DFT results

Sr2MgWO6 (I4/m), at 10 GPa by DFT (PBE) (remark: without LO-TO splitting) => ω_max(Γ) 868 cm⁻¹; vs observed: Sr2MgWO6 (I4/m) at ambient pressure: highest zone-centre phonon = 857 cm⁻¹ (powder, Raman)